Simulation summary

Crystal	Symmetry	System	Functional	Remark	Result	experimental value
Sr3PtGa3Ge2	P-62m	(10-10) surface, 18.6 Å film	GGA-PBEsol	-	mean distance to the nearest neighbour 2.834 Å; distance between the film's outermost nuclei 17.68 Å; shortest distance between two atoms 2.688 Å	-
ReS₆TaW	-	freestanding sheet	HSE	-	ionization potential 6.2 eV	-
trigonal GeIO₆Rb	P312	-	LDA	-	calculated band gap 2.8 eV	-
tetragonal Al₅CoNi₂Ru₂(110) surface	P4/mmm	slab thickness = 8.3 Å	r²SCAN	-	surface energy 2.1 J/m²	-
La2Co4Ge3As	P4mm	neutral Ge-on-Co antisite (next to 2 As and 2 Ge), 30-atom cell	GGA-PBEsol	-	density of states within about 0.4 eV of the Fermi level 0.755 states/eV per atom; spin polarisation near the Fermi level 7.80 %; net spin moment of the cell 5.055 μB; largest spin moment on one atom 0.577 μB	-
tetragonal CoSnTi₄(101) surface	P4/mcc	slab thickness = 8.0 Å	r2SCAN+rVV10	-	density of states within about 0.2 eV of the Fermi level 1.116 states/eV per atom	-
tetragonal CoMnNi₂(100) surface	I4/mmm	slab thickness = 5.2 Å	N12	doubtful: it includes the strain energy of another functional's geometry	surface energy 2.5 J/m²	-
monoclinic Hf₂In₃Ti₄(100) surface	C2/m	slab thickness = 20.7 Å	vdW-DF-cx	doubtful: it includes the strain energy of another functional's geometry	surface energy 2.0 J/m²	-
monoclinic Au₄BiIn₄Sn₃	Pm	-	GGA-PBEsol	-	longitudinal speed of sound in a polycrystal 2.766 km/s; transverse speed of sound in a polycrystal 1.081 km/s; elastic Debye temperature 125.7 K	-
InAl5As4Sb2	P3m1	Hg substituting for Al (site 4 of 5), 1 in 20	vdW-DF2	-	substitution energy 1.8 eV	-
monoclinic Sb₆ScY₅	C2/m	neutral Sb self-interstitial, 36-atom cell, μ_i = μ_i(pure element)	vdW-DF2	doubtful: it includes the strain energy of another functional's geometry	defect formation energy 4.8 eV	-
triclinic Ag₄Al₃	P1	neutral B interstitial, 28-site supercell	SCAN+rVV10	-	density of states within about 0.4 eV of the Fermi level 0.274 states/eV per atom	-
orthorhombic At₃CaCs	Cmcm	-	PET-MAD-S 1.6 (machine-learned potential)	-	shear modulus (Hill average) 5.90 GPa; Young's modulus (Hill average) 15.20 GPa; Poisson's ratio (Hill average) 0.288	-
Pt₂RhTi₃	-	(110)-oriented film, thickness ≈ 8 Å, indexed as {110} in the underlying tetragonal cell, Ni substituted for the outermost Pt	GGA-PBEsol	-	work function 4.1 eV	-
tetragonal Fe₅GaP	P4/mmm	neutral antisite Fe on the P sublattice, 28-site supercell	GGA-PBEsol	-	density of states within about 0.4 eV of the Fermi level 0.825 states/eV per atom; spin polarisation near the Fermi level -34.77 %; net spin moment of the cell 44.15 μB; largest spin moment on one atom 2.402 μB	-
trigonal Al₂As₂BP(11-20) surface	P3m1	slab thickness = 5.6 Å	HISS+SOC	-	electron affinity 4.3 eV	-
Zn3S2Te	P3m1	(11-20) surface, 5.9 Å film	GGA-PBEsol	-	surface energy 0.4 J/m²	-
β-O₂Pb	P4₂/mnm	O-site S, 1 in every 16 substituted	r²SCAN	-	lattice constant a 5.072 Å; lattice constant c 3.440 Å; mean distance from the doped site to its 3 nearest neighbours 2.523 Å; change in volume per atom 3.989 %	-
tetragonal Ag₂CuS₄Si	I-4	Cu-site Co, 1 in every 4 substituted	LDA	-	density of states within about 0.4 eV of the Fermi level 0.495 states/eV per atom; spin polarisation near the Fermi level 5.77 %; net spin moment of the cell 2.584 μB; largest spin moment on one atom 1.832 μB	-
tetragonal Al₂CaZn₂	I4/mmm	-	r²SCAN	-	lattice constant a 4.109 Å; lattice constant c 11.25 Å	a = 4.127, c = 11.671 Å
AuAg2	Fddd	Ga substituting for Au, 1 in 8	rev-vdW-DF2	-	density of states within about 0.4 eV of the Fermi level 0.279 states/eV per atom	-
trigonal Fe₂O₉SnSr₃	P-3m1	-	GGA-PBEsol	-	transverse speed of sound in a polycrystal 3.755 km/s; elastic Debye temperature 544.6 K	-
tetragonal Al₃NbPd₂(101) surface	P4/mmm	slab thickness = 11.3 Å	r2SCAN+SOC	doubtful	density of states within about 0.2 eV of the Fermi level 0.412 states/eV per atom	-
monoclinic CN₅Ta₅W	Pm	N-site S (site 1 of 5), 1 in every 10 substituted	r²SCAN	-	density of states within about 0.4 eV of the Fermi level 0.230 states/eV per atom	-
Y2Cu3Al2	C2/m	-	r²SCAN	-	density 5.510 g/cm³; mean distance to the nearest neighbour 2.605 Å; lattice constant a 10.59 Å; lattice constant b 4.108 Å; lattice constant c 6.510 Å; β of the conventional cell 116.0 °	-
Sc2Pt2Ga	Immm	-	GGA-PBEsol	-	volume 18 Å³ per atom	-
pyrite-type N₂Pt	-	Pt-site Mn, 25% Mn substitution	HSE	-	calculated gap between filled and empty levels 0.144 eV; net spin moment of the cell 3 μB; largest spin moment on one atom 3.319 μB	-
monoclinic C₆Nb₃V₂W	Pm	neutral vanadium vacancy defect (site 1 of 2), 24-atom cell, μ_i = μ_i(pure element)	MACE-MPA-0 (machine-learned potential)	-	defect formation energy 4.2 eV	-
tetragonal Cl₂FRb	P4/mmm	neutral Li interstitial, 32-site supercell	DD-RSH-CAM	-	calculated widest gap near the Fermi level 4.872 eV; calculated gap between filled and empty levels 4.872 eV; net spin moment of the cell 1 μB; largest spin moment on one atom 0.430 μB	-
orthorhombic Cs₂Sb(110) surface	Pnma	slab thickness = 8.8 Å	HISS	-	calculated band gap 0.2 eV	-
tetragonal Nb₄RhTa₃(110) surface	P4/mmm	slab thickness = 6.9 Å	HSE	-	density of states within about 0.2 eV of the Fermi level 0.985 states/eV per atom	-
monoclinic Ba₂P₂Sc	C2/c	P-site Se, 1 in every 12 substituted	r²SCAN	-	lattice constant a 9.681 Å; lattice constant b 13.08 Å; lattice constant c 6.580 Å; mean distance from the doped site to its 2 nearest neighbours 2.708 Å; change in volume per atom 0.215 %	-